Calculated properties

At the PBE+U level, tetragonal CrF6FeTl in I-4m2 shows a net moment of 0.78 μB/atom.
At the r2SCAN level, tetragonal Fe2MnN4Si in I-42m shows a density of 4.81 g/cm³, an energy above competing phases of 16 meV/atom and a cohesive energy of 5.12 eV/atom.
According to r2SCAN+U, tetragonal CrFeO6Sr2 in I4mm has a density of 5.41 g/cm³ and an energy above competing phases of 65 meV/atom.
According to r2SCAN+D4, orthorhombic Bi2O6W in Aea2 has a volume of 13.7 Å³/atom. Experiment gives Bi2O6W (Pca21) a volume of 13.53 Å³/atom (296 K, diffraction).
At the HSE06 level, cubic Ba3F3N in Pm-3m shows a net moment of 0.00 μB/atom.
According to HSE06, cubic Cl6Cs2InNa in Fm-3m has a calculated band gap of 4.57 eV. As measured, it has an optical gap of 4.9 eV (powder, UV-vis absorption).
At the r2SCAN level, tetragonal Eu2PdTl in P4/mmm (remark: the magnetic order is undecided) shows a largest atomic moment of 6.84 μB, a magnetisation of 0.00 T, a size of the spin polarisation at Fermi level of 0.0 % and a lead of parallel spins over the best other order of -1 meV per magnetic atom.
According to r2SCAN, FeAu3Al6 in P3m1 has a net moment of 0.00 μB/atom.